First-principles data

Q: What does r²SCAN give for PtCdF6 (space group R-3)?
A: The theoretical density is 6.343 g/cm³, the mean NN distance is 1.979 Å, the unit-cell parameter a is 5.105 Å, the cell parameter along the c axis is 14.66 Å and the avg. NN distance at the Cd site (6 neighbors) is 2.231 Å.
When it is measured, the density is 6.28 g/cm³ (LiSbF6 type, powder) and a = 5.116 Å (single crystal, X-ray diffraction).

Task: estimate the r²SCAN result for MoCoRh5Al (space group Pmmm).
Answer: theoretical density 10.79 g/cm³, mean NN distance 2.638 Å, unit-cell parameter a 3.732 Å, unit-cell edge length b 5.322 Å, cell parameter along the c axis 5.394 Å and avg. NN distance at the Al site (12 neighbors) 2.670 Å

Q: What does GGA-PBEsol give for Ba₂CuNTi (space group P4/mmm, No. 123)?
A: The theoretical density is 5.279 g/cm³, the mean NN distance is 2.605 Å, the unit-cell parameter a is 5.688 Å, the cell parameter along the c axis is 3.889 Å and the avg. NN distance at the Ti site (2 neighbors) is 1.945 Å.

Q: What does r²SCAN give for As₅GaIn₆Sb₂ (space group R3m, No. 160)?
A: The theoretical density is 5.521 g/cm³, the mean NN distance is 2.649 Å, the unit-cell parameter a is 4.369 Å, the cell parameter along the c axis is 75.14 Å and the avg. NN distance at the Sb site (4 neighbors) is 2.752 Å.

Q: What does r²SCAN give for zinc blende aluminum antimonide (+1.5% biaxial strain in the (110) plane)?
A: The theoretical density is 4.102 g/cm³, the mean NN distance is 2.685 Å, the shortest Sb–neighbor distance in the first coordination shell is 2.685 Å, the distance from Sb to its farthest first-shell neighbor is 2.704 Å and the out-of-plane strain ε⊥ for the (110) orientation is -0.835 %.
Experimentally, unstrained AlSb (F-43m) has a density of 4.26 g/cm³ (300 K).

Task: estimate the r2SCAN+D3(BJ) result for BrPTe (space group P3m1, No. 156).
Answer: theoretical density 4.968 g/cm³, mean NN distance 2.717 Å, unit-cell parameter a 3.816 Å, cell parameter along the c axis 6.320 Å and avg. NN distance at the P site (6 neighbors) 2.740 Å

Task: estimate the HSE result for Ag₂GaInSeTe₃ (space group P1, No. 1).
Answer: theoretical density 5.771 g/cm³, mean NN distance 2.603 Å, unit-cell parameter a 6.337 Å, unit-cell edge length b 6.397 Å, cell parameter along the c axis 7.551 Å and mean In–neighbor distance (4 nearest neighbors) 2.759 Å

Q: What does r²SCAN give for Hf2TaAl (space group P4/mmm)?
A: The theoretical density is 12.18 g/cm³, the mean NN distance is 2.980 Å, the unit-cell parameter a is 4.343 Å, the cell parameter along the c axis is 4.082 Å and the avg. NN distance at the Ta site (12 neighbors) is 3.011 Å.